Simulation summary

1. BaPtIn5 [P4/mmm, tetragonal]: MACE-MPA-0 (machine-learned potential) elastic constant C44 28.14 GPa, Poisson's ratio (Hill average) 0.254, longitudinal speed of sound in a polycrystal 3.309 km/s, transverse speed of sound in a polycrystal 1.901 km/s, elastic Debye temperature 209.4 K
2. In3AlPSb3 [R3m, rhombohedral]: PBEsol elastic constant C44 20.73 GPa, Poisson's ratio (Hill average) 0.294, Vickers hardness (empirical estimate) 3.551 GPa, longitudinal speed of sound in a polycrystal 3.945 km/s, transverse speed of sound in a polycrystal 2.131 km/s, elastic Debye temperature 226.0 K
3. LiCuGa2Se4 [I-4, tetragonal]: PET-MAD-S 1.6 (machine-learned potential) elastic constant C44 32.05 GPa, Poisson's ratio (Hill average) 0.296, longitudinal speed of sound in a polycrystal 4.112 km/s, transverse speed of sound in a polycrystal 2.215 km/s, elastic Debye temperature 260.7 K
4. Ti4GaC2S [P-6m2]: MACE-MPA-0 (machine-learned potential) elastic constant C44 114.4 GPa, Poisson's ratio (Hill average) 0.218, longitudinal speed of sound in a polycrystal 7.796 km/s, transverse speed of sound in a polycrystal 4.682 km/s, elastic Debye temperature 654.1 K
5. In4Se3 [R-3m, rhombohedral]: PET-MAD-S 1.6 (machine-learned potential) elastic constant C44 19.85 GPa, Poisson's ratio (Hill average) 0.314, longitudinal speed of sound in a polycrystal 3.285 km/s, transverse speed of sound in a polycrystal 1.711 km/s, elastic Debye temperature 191.8 K [measured: In4Se3 (Pnnm): Poisson's ratio 0.25 (powder, ultrasonic sound velocities), longitudinal speed of sound 3.15 km/s (polycrystal, ultrasonic measurement), transverse speed of sound 1.81 km/s (polycrystal, ultrasonic measurement), Debye temperature 198 K (from elastic constants, ultrasonic pulse-echo)]
6. ScTlGeBr6 [P312, trigonal]: PET-MAD-S 1.6 (machine-learned potential) elastic constant C44 6.40 GPa, Poisson's ratio (Hill average) 0.338, longitudinal speed of sound in a polycrystal 2.293 km/s, transverse speed of sound in a polycrystal 1.134 km/s, elastic Debye temperature 115.6 K
7. Gd3GaO [Pm-3m, cubic]: r²SCAN (remark: not the ground state) elastic constant C44 24.53 GPa, largest spin moment on one atom 7.113 μB, Poisson's ratio (Hill average) 0.331, longitudinal speed of sound in a polycrystal 3.720 km/s, transverse speed of sound in a polycrystal 1.868 km/s, elastic Debye temperature 224.1 K
8. Hg3Zn2Te5 [I-4m2, tetragonal]: LDA elastic constant C44 25.16 GPa, Poisson's ratio (Hill average) 0.337, longitudinal speed of sound in a polycrystal 3.170 km/s, transverse speed of sound in a polycrystal 1.571 km/s, elastic Debye temperature 166.8 K
9. InAl4PSb4 [R3m]: MACE-MPA-0 (machine-learned potential) elastic constant C44 20.55 GPa, Poisson's ratio (Hill average) 0.308, Vickers hardness (empirical estimate) 3.471 GPa, longitudinal speed of sound in a polycrystal 4.413 km/s, transverse speed of sound in a polycrystal 2.324 km/s, elastic Debye temperature 252.1 K
10. Zn3S2Te [I-4m2]: Stillinger-Weber (force field) elastic constant C44 26.60 GPa, Poisson's ratio (Hill average) 0.354, longitudinal speed of sound in a polycrystal 5.228 km/s, transverse speed of sound in a polycrystal 2.483 km/s, elastic Debye temperature 293.3 K
11. Au2Ni3Sn2 [R-3m]: MACE-MPA-0 (machine-learned potential) elastic constant C44 20.50 GPa, Poisson's ratio (Hill average) 0.390, longitudinal speed of sound in a polycrystal 3.756 km/s, transverse speed of sound in a polycrystal 1.597 km/s, elastic Debye temperature 212.1 K
12. LuGa3Al2 [P-3m1]: MACE-MPA-0 (machine-learned potential) elastic constant C44 21.24 GPa, Poisson's ratio (Hill average) 0.369, longitudinal speed of sound in a polycrystal 3.794 km/s, transverse speed of sound in a polycrystal 1.727 km/s, elastic Debye temperature 219.9 K
13. Ga2Al2PN3 [P3m1, trigonal]: PET-MAD-S 1.6 (machine-learned potential) elastic constant C44 71.62 GPa, Poisson's ratio (Hill average) 0.286, Vickers hardness (empirical estimate) 11.46 GPa, longitudinal speed of sound in a polycrystal 7.691 km/s, transverse speed of sound in a polycrystal 4.210 km/s, elastic Debye temperature 595.6 K
14. MgLaNiSi2 [I-4m2, tetragonal]: MACE-MPA-0 (machine-learned potential) elastic constant C44 67.04 GPa, Poisson's ratio (Hill average) 0.238, longitudinal speed of sound in a polycrystal 5.975 km/s, transverse speed of sound in a polycrystal 3.502 km/s, elastic Debye temperature 436.6 K
15. Y2ZrC3 [I4/mmm, tetragonal]: MACE-MPA-0 (machine-learned potential) elastic constant C44 80.19 GPa, Poisson's ratio (Hill average) 0.260, longitudinal speed of sound in a polycrystal 6.572 km/s, transverse speed of sound in a polycrystal 3.743 km/s, elastic Debye temperature 498.3 K
16. VFe2ZnN [P4/mmm]: MACE-MPA-0 (machine-learned potential) (remark: not the ground state) elastic constant C44 50.04 GPa, Poisson's ratio (Hill average) 0.318, longitudinal speed of sound in a polycrystal 6.293 km/s, transverse speed of sound in a polycrystal 3.253 km/s, elastic Debye temperature 484.2 K
17. TiIrP [P-62m, hexagonal]: PET-MAD-S 1.6 (machine-learned potential) elastic constant C44 79.36 GPa, Poisson's ratio (Hill average) 0.300, longitudinal speed of sound in a polycrystal 5.468 km/s, transverse speed of sound in a polycrystal 2.920 km/s, elastic Debye temperature 403.3 K
18. Pd5AuCu2 [I4/mmm, tetragonal]: EAM (force field) elastic constant C44 70.06 GPa, Poisson's ratio (Hill average) 0.374, longitudinal speed of sound in a polycrystal 4.342 km/s, transverse speed of sound in a polycrystal 1.950 km/s, elastic Debye temperature 269.4 K
19. HgBe4SSe4 [R3m, rhombohedral]: PET-OMAD-S (machine-learned potential) elastic constant C44 32.93 GPa, Poisson's ratio (Hill average) 0.275, longitudinal speed of sound in a polycrystal 4.691 km/s, transverse speed of sound in a polycrystal 2.613 km/s, elastic Debye temperature 329.1 K
20. BeMg3Se4 [I-42m, tetragonal]: PET-MAD-S 1.6 (machine-learned potential) elastic constant C44 32.89 GPa, Poisson's ratio (Hill average) 0.308, longitudinal speed of sound in a polycrystal 4.939 km/s, transverse speed of sound in a polycrystal 2.600 km/s, elastic Debye temperature 301.1 K
21. Ti6Si2C [P-62m, hexagonal]: MACE-MPA-0 (machine-learned potential) elastic constant C44 108.5 GPa, Poisson's ratio (Hill average) 0.280, longitudinal speed of sound in a polycrystal 7.170 km/s, transverse speed of sound in a polycrystal 3.966 km/s, elastic Debye temperature 545.0 K
22. InGa2AlSb4 [R3m, rhombohedral]: PET-MAD-S 1.6 (machine-learned potential) elastic constant C44 22.72 GPa, Poisson's ratio (Hill average) 0.271, Vickers hardness (empirical estimate) 3.826 GPa, longitudinal speed of sound in a polycrystal 3.929 km/s, transverse speed of sound in a polycrystal 2.204 km/s, elastic Debye temperature 233.5 K
23. HfIr5Al4 [P4/mmm]: SevenNet-0 (machine-learned potential) elastic constant C44 46.28 GPa, Poisson's ratio (Hill average) 0.438, longitudinal speed of sound in a polycrystal 4.267 km/s, transverse speed of sound in a polycrystal 1.418 km/s, elastic Debye temperature 197.5 K
24. TaNb3 [P4/nmm, tetragonal]: SevenNet-0 (machine-learned potential) elastic constant C44 1.83 GPa, Poisson's ratio (Hill average) 0.479
25. HfRuIr6 [P4/mmm]: MACE-MPA-0 (machine-learned potential) elastic constant C44 218.1 GPa, Poisson's ratio (Hill average) 0.267, longitudinal speed of sound in a polycrystal 5.327 km/s, transverse speed of sound in a polycrystal 3.004 km/s, elastic Debye temperature 403.7 K
26. TiSi4C5 [P3m1, trigonal]: SevenNet-0 (machine-learned potential) elastic constant C44 64.66 GPa, Poisson's ratio (Hill average) 0.308
27. CdB2GeO6 [R-3, rhombohedral]: SevenNet-0 (machine-learned potential) elastic constant C44 38.34 GPa, Poisson's ratio (Hill average) 0.304, longitudinal speed of sound in a polycrystal 6.589 km/s, transverse speed of sound in a polycrystal 3.493 km/s, elastic Debye temperature 537.4 K
28. MgCd4S2Te3 [R3m, rhombohedral]: PBEsol elastic constant C44 12.30 GPa, Poisson's ratio (Hill average) 0.358, longitudinal speed of sound in a polycrystal 3.552 km/s, transverse speed of sound in a polycrystal 1.672 km/s, elastic Debye temperature 180.5 K
29. AuInTe2 [I-42d]: PBEsol elastic constant C44 22.61 GPa, Poisson's ratio (Hill average) 0.357, longitudinal speed of sound in a polycrystal 3.150 km/s, transverse speed of sound in a polycrystal 1.486 km/s, elastic Debye temperature 155.8 K
30. W2Mo3N5 [P-6m2, hexagonal]: PET-MAD-S 1.6 (machine-learned potential) elastic constant C44 69.43 GPa, Poisson's ratio (Hill average) 0.337, longitudinal speed of sound in a polycrystal 6.096 km/s, transverse speed of sound in a polycrystal 3.026 km/s, elastic Debye temperature 467.5 K
31. Sc2Ge [P6_3/mmc, hexagonal]: SevenNet-l3i5 (machine-learned potential) elastic constant C44 21.65 GPa, Poisson's ratio (Hill average) 0.434, longitudinal speed of sound in a polycrystal 4.401 km/s, transverse speed of sound in a polycrystal 1.498 km/s, elastic Debye temperature 188.1 K
32. LiBa2CuO4 [P4/mmm, tetragonal]: PBEsol elastic constant C44 48.48 GPa, highest zone-centre vibration of the computed cell 539.9 cm⁻¹, Poisson's ratio (Hill average) 0.314, longitudinal speed of sound in a polycrystal 4.982 km/s, transverse speed of sound in a polycrystal 2.596 km/s, elastic Debye temperature 351.8 K